Simulation summary

orthorhombic Zn$_{5}$Se$_{3}$Te$_{2}$ (space group Imm2, no. 44), +1% uniaxial strain along [001] by PBE+D3(BJ) → volume per atom 25 Å³/atom
RuPtCu2Al8 (space group C222), (001) in-plane biaxial strain of -1.5% by r2SCAN → first-shell Al bond distance (max.) 3.307 Å, (001) out-of-plane strain 1.416 %
CdCr$_{2}$S$_{4}$ thiospinel, spins ferromagnetic by LDA → largest local spin magnetic moment μ$_{spin}$ 2.797 Bohr magnetons; vs measured: CdCr2S4 (normal cubic spinel, Fd-3m): ordered moment 3 μB (single crystal, for Cr, 2 K, SQUID magnetometry)
cubic Cs$_{2}$CuAsCl$_{6}$ (space group Fm-3m, no. 225) by PBE → heat of formation -1.2 eV atom⁻¹